Experimentally, LiF (Fm-3m) has a volume of 8.17 Å³/atom (diffraction). Within SevenNet-0 (machine-learned potential), zincblende lithium fluoride (space group F4̄3m) is found to have a mean atomic volume of 10.6 Å³ per atom.
Within CHGNet 0.3.0 (machine-learned potential), MoTiSr₂O₆ (space group I4/m) ([100] axis strained uniaxially by -4.5%) is found to have a mean atomic volume of 12.6 Å³ per atom.
MgBeSe2 (space group R-3m) was studied in PET-MAD-S 1.6 (machine-learned potential), where its mean atomic volume equals 17.7 Å³ per atom.
AlGa₅N₆ (space group R3) ([0001] axis strained uniaxially by -1%) was studied in r²SCAN+D3(BJ), where its calculated lowest direct bandgap equals 2.897 eV.
ZnCdTe₂ (space group R3m) (-3% isotropic strain within the (0001) plane) was studied in SevenNet-0+D3(BJ) (machine-learned potential), where its mean atomic volume equals 30.3 Å³ per atom.
InB₇P₈ (space group Pmm2) (at a pressure of 1.5 GPa) was studied in LDA, where its calculated E_g equals 0.00 eV.
Within MACE-MPA-0+D3(BJ) (machine-learned potential), Hf₂Se₃Te (space group P2₁/m) is found to have a mean atomic volume of 25.5 Å³ per atom.
Sn₃VS₇Te (space group R3m) was studied in PBE, where its mean atomic volume equals 24.6 Å³ per atom.
PbNiRbF₇ (space group Cmcm) was studied in PBE+U, where its net magnetic moment μ equals 0.00 μ_B/atom.
PbTiBa₂O₆ (space group Amm2) (+1.5% isotropic strain within the (001) plane) was studied in MACE-MPA-0 (machine-learned potential), where its mean atomic volume equals 15.6 Å³ per atom.
Within PBEsol, SnSi₃ (space group Cmcm) is found to have a calculated lowest direct bandgap of 0.335 eV.
TiZr₂HfO₈ (space group Pm) (+3% equibiaxial strain in (001), other strain components zero) was studied in PBEsol, where its mean nearest-neighbor separation equals 1.969 Å, its minimum distance from Ti to its nearest neighbors equals 1.836 Å and its maximum first-shell bond length around titanium equals 2.076 Å.
PdSbI (space group Pca21) (-4.5% biaxial strain in the (001) plane, other dimensions held) was studied in rev-vdW-DF2, where its D(E) averaged from about 0.4 eV below to about 0.4 eV above E_F equals 0.521 states/eV per atom, its E_strained − E_unstrained equals 46.06 meV per atom and its direction-averaged in-plane stress σ_ip (positive for tension) equals -7.110 GPa.
A sheet of Nb₂PdS₆ (biaxially strained in plane by +1.2%) was studied in PBE, where its D(E) averaged from about 0.2 eV below to about 0.2 eV above E_F equals 0.158 states/eV per atom, its E_strained − E_unstrained equals 2.651 meV per atom and its average in-plane stress (tensile positive) equals 1.204 N/m.
Within PBEsol, L12 Fe3Pt (space group Pm-3m) is found to have an E_form of -0.04 eV per atom.
Ge₅S₃Te₂ (space group R3̄m) was studied in PBEsol, where its E_form equals -0.17 eV per atom.